Crystal	Space group	System	experimental value	Functional	Result
LiNbFeSn	F-43m	-	-	MS2	theoretical smallest direct gap 1.377 eV
SrHfTeO6	P312	on the lattice of SrPtTeO6	-	mBJ	theoretical smallest direct gap 5.317 eV
beta-lead(II) oxide	-	-	PbO (P4/nmm): smallest direct gap 2.84 eV (300 K, optical absorption)	HSEsol	theoretical smallest direct gap 3.375 eV
silver bifluoride	P63/mmc	(0001) plane strained biaxially by +1.6%	-	HISS	theoretical smallest direct gap 4.661 eV; energy relative to the unstrained cell 0.767 meV/atom; mean in-plane stress, positive in tension 0.537 GPa